Simulation summary

| crystal | space group | system | measured | theory | remark | highest optical phonon frequency at Γ [1/cm] |
|---|---|---|---|---|---|---|
| VGe2 | P6222 | - | - | SevenNet-l3i5 (machine-learned potential) | without LO-TO splitting | 264 |
| AgIrCaBaN | Imma | +1% biaxial strain parallel to (001) | - | PBEsol | without LO-TO splitting | 830 |
| NiCu3Ga2 | P-3m1 | - | - | PBEsol | without LO-TO splitting | 272 |
| RuSi4P4 | P1 | - | - | PBEsol | without LO-TO splitting | 513 |
| CaSr2BaSe4 | P2/m | ε = -3% along [100], all other strain components zero | - | r2SCAN | without LO-TO splitting | 193 |
| CrTa2Ti | P4/mmm | - | - | HSE06 | without LO-TO splitting | 253 |
| HgPdTl2I6 | C2/m | - | - | PBEsol | without LO-TO splitting | 212 |
| Pd3AgCa8 | P422 | - | - | PBEsol | without LO-TO splitting | 210 |
| Cd3MgSeTe3 | P3m1 | - | - | r2SCAN | without LO-TO splitting | 264 |
| MgO2 | Pa-3 | -4.5% biaxial strain in the (001) plane | - | PBEsol | without LO-TO splitting | 934 |
| ScAsS3Se | P1 | - | - | r2SCAN | without LO-TO splitting | 448 |
| MnSb2 | I4/mcm | - | - | r2SCAN | without LO-TO splitting | 188 |
| AgAuZr6 | Pm-3 | - | - | EAM (force field) | without LO-TO splitting | 273 |
| AgEuSeF | P4/nmm | - | - | PET-OMat-S (machine-learned potential) | without LO-TO splitting | 258 |
| NbVCN | I41md | - | - | SevenNet-l3i5 (machine-learned potential) | without LO-TO splitting | 643 |
| AlFeCo2 | Fm-3m | -1% biaxial strain parallel to (001) | - | EAM (force field) | without LO-TO splitting | 343 |
| SnZnCa | P63mc | at a pressure of 1.5 GPa | - | PBEsol | without LO-TO splitting | 232 |
| Al2TiHf3C2 | P3m1 | - | - | PBEsol | without LO-TO splitting | 628 |
| AuLiAg6Pt4 | I4/mmm | - | - | MACE-MPA-0 (machine-learned potential) | without LO-TO splitting | 301 |
| Zn2Hg2CdSe5 | I-4m2 | - | - | HSE06 | without LO-TO splitting | 216 |
| Si4GeC3 | P-43m | +1.6% biaxial strain in the (001) plane, other dimensions held | - | PBEsol | without LO-TO splitting | 630 |
| RuYNaH6 | F-43m | ε_biax = -2.4% in the (111) plane, all other strains zero | - | r2SCAN | without LO-TO splitting | 1915 |
| B1 InSe | - | +2.25% biaxial strain parallel to (001) | unstrained InSe (gamma (layered), R3m): highest zone-centre phonon = 227 cm⁻¹ (Raman) | HSE06 | without LO-TO splitting | 128 |
| K3OI | Pm-3m | - | - | PBEsol | without LO-TO splitting | 215 |